## AlCdGaSe3Te (P1, No. 1)
DFT (PBEsol) results
static dielectric constant κ: 10.6

## ordered NaBeAs0.25P0.75 (I4mm, No. 107), under 3 GPa pressure
DFT (PBEsol) results
static dielectric constant κ: 12.0

## O7Si2SrZr (Cmcm, No. 63)
r2SCAN meta-GGA results
static dielectric constant κ: 9.7

## copper aluminum disulfide (P6_3/mmc, No. 194), ε = +2.4% along [11-20], all other strain components zero
r2SCAN meta-GGA results
static dielectric constant κ: 9.4
expt.: unstrained CuAlS2 (I-42d): static permittivity 7.78 (average over crystal directions)

## CsNO3 (Pmmn), +2% biaxial strain in the (100) plane, other dimensions held
r2SCAN meta-GGA results
static dielectric constant κ: 6.1
expt.: unstrained CsNO3 (phase not stated): static permittivity 9.4 (in the basal plane, 298 K, at 500 kHz)

## GeIn2O7Si (P2_1, No. 4)
DFT (PBEsol) results
static dielectric constant κ: 11.8

## potassium azide (R-3m, No. 166), shear strain of +2.25% between the [1-100] and [11-20] directions
DFT (PBEsol) results
static dielectric constant κ: 4.6
expt.: unstrained KN3 (I4/mcm): static permittivity 6.9

## Al2Te5 (I4/m)
r2SCAN+D4 results
static dielectric constant κ: 19.3